Simulation summary

Q: What does r2SCAN+rVV10 give for ordered Hf₀.₅Zr₀.₅H₂ (space group C2/m, #12)?
A: The theoretical band gap is 0.00 eV.

Task: estimate the HSE06@PBE result for zinc-blende hafnium carbide.
Answer: theoretical band gap 1.01 eV

Task: estimate the PBE0@PBE result for a (112̄0) slab of w-aluminum nitride (4.7 Å thin film).
Answer: theoretical band gap 3.94 eV
Experimentally, bulk AlN (wurtzite, P63mc) has a band gap of 6.2 eV (298 K).

Task: estimate the r²SCAN result for a (112̄0) slab of ordered NiAs₀.₅Sb₀.₅ (space group P6̄m2, #187) (9.4 Å thin film).
Answer: theoretical band gap 0.00 eV

Task: estimate the PBE result for a (112̄0) slab of zirconium ruthenium iron selenide (Zr₂RuFeSe₂) (space group R3m, #160) (8.4 Å thin film) (remark: doubtful).
Answer: theoretical band gap 0.00 eV

Task: estimate the PBE+D3 result for ordered Tl₂CTe₀.₅Se₀.₂₅S₀.₂₅ (space group R3m, #160).
Answer: theoretical band gap 0.00 eV

Q: What does HSE06 give for W2MoSi6 (space group C222)?
A: The theoretical band gap is 0.36 eV.

Q: What does HSE06 give for yttrium orthoaluminate (space group R3̄c, #167)?
A: The theoretical band gap is 6.82 eV.

Q: What does revPBE give for a (110) film of Mo (about 9 Å thick)?
A: The theoretical band gap is 0.00 eV.

Q: What does HSE06@PBE give for lutetium aluminum oxide (LuAl₃O₆) (space group R3̄, #148)?
A: The theoretical band gap is 6.56 eV.

Q: What does PBE give for a (0001) slab of alpha-gallium oxide (11.2 Å thin film)?
A: The theoretical band gap is 2.81 eV.
Measurements on bulk Ga2O3 (α, corundum, R-3c) find a band gap of 5.1 eV.

Task: estimate the HSE06@PBE result for cadmium indium selenide (space group I4̄2m, #121).
Answer: theoretical band gap 1.49 eV
As measured, CdIn2Se4 (α, P-42m) has a band gap of 1.55 eV (indirect, photoconductivity).

Task: estimate the HSEsol result for the (100) surface of ZrGeO4 (space group I-4m2) (5.8 Å film).
Answer: theoretical band gap 4.08 eV

Q: What does PBEsol give for a (112̄0) slab of ordered Mg₀.₅Cd₀.₅Se (space group R3m, #160) (4.3 Å thin film)?
A: The theoretical band gap is 2.43 eV.

Q: What does PBE give for a (110) slab of β-AlNi (4.1 Å thin film)?
A: The theoretical band gap is 0.00 eV.
In the lab, bulk AlNi (CsCl structure, Pm-3m) shows a band gap of 0 eV (metallic, no gap).

Task: estimate the PBE result for chalcostibite copper antimony disulfide (space group Pnma, #62).
Answer: theoretical band gap 0.79 eV
As measured, it has a band gap of 1.4 eV (powder, diffuse reflectance).

Task: estimate the PBEsol+D3(BJ) result for a (100) slab of insoluble anhydrite (calcium sulfate) (10.5 Å thin film).
Answer: theoretical band gap 5.68 eV

Q: What does HSE06 give for a (112̄0) slab of ordered Ga₀.₅Al₀.₅P₀.₅Sb₀.₅ (space group P3m1, #156) (8.2 Å thin film)?
A: The theoretical band gap is 1.84 eV.

Task: estimate the RPBE result for a (001) slab of platinum (space group Fm3̄m, #225) (17.6 Å thin film).
Answer: theoretical band gap 0.00 eV
In experiments on bulk Pt (Fm-3m), the band gap is 0 eV (a metal, no gap).

Q: What does HSEsol give for a (101̄0) slab of magnesium silicon nitride (space group R3̄m, #166) (4.1 Å thin film) (remark: doubtful: the step to a band edge, which was taken from another method's bands, may not hold here)?
A: The theoretical band gap is 0.00 eV.
In experiments on bulk MgSiN2 (wurtzite-type superstructure, orthorhombic, Pna21), the band gap is 5.6 eV (powder, X-ray absorption and emission spectroscopy).

Q: What does PBE give for NaBiSSe (space group R3m, #160)?
A: The theoretical band gap is 1.28 eV.

Q: What does HSE06@PBE give for ordered Sn₁.₅Ge₀.₅SiN₄ (space group Pm, #6)?
A: The theoretical band gap is 2.49 eV.

Q: What does PBEsol+D3(BJ) give for the (010) surface of LiBC5 (space group Amm2) (15.3 Å film) (remark: doubtful: so small a gap may close between the k-points)?
A: The theoretical band gap is 0.02 eV.

Task: estimate the WC result for the (010) surface of TiAl2 (space group Cmmm) (6.1 Å film).
Answer: theoretical band gap 0.00 eV

Task: estimate the optB88-vdW result for yttrium zirconium chloride (YZrCl₂) (space group R3m, #160).
Answer: theoretical band gap 0.00 eV

Q: What does LDA give for a (112̄0) slab of B₄N₂PAs (space group P3m1, #156) (5.9 Å thin film) (remark: doubtful: the cells may differ in a second way, such as a distortion that only some of them made, so their differences needn't come from the stated change)?
A: The theoretical band gap is 1.32 eV.

Q: What does PBE0@PBE give for the (001) surface of RbSO2F (space group P21/m) (6.8 Å film)?
A: The theoretical band gap is 6.86 eV.

Task: estimate the HSE03 result for Al2In2GaP5 (space group Pm).
Answer: theoretical band gap 1.88 eV

Q: What does PBE0@PBE give for a (001) slab of theta-alumina (21.9 Å thin film)?
A: The theoretical band gap is 5.37 eV.
In the lab, bulk Al2O3 (θ, C2/m) shows a band gap of 7.4 eV.

Q: What does PBE0@PBE give for the (010) surface of Si2N2O (space group Cmc21) (8.3 Å film)?
A: The theoretical band gap is 5.23 eV.

Task: estimate the r²SCAN result for rock-salt lanthanum monoselenide (space group Fm3̄m, #225).
Answer: theoretical band gap 0.00 eV
When it is measured, the band gap is 0 eV (NaCl type, a metal, no gap).

Q: What does r²SCAN give for a (110) slab of chalcopyrite cadmium germanium arsenide (8.4 Å thin film)?
A: The theoretical band gap is 0.81 eV.
Measurements on bulk CdGeAs2 (chalcopyrite, I-42d) find a band gap of 0.53 eV (298 K).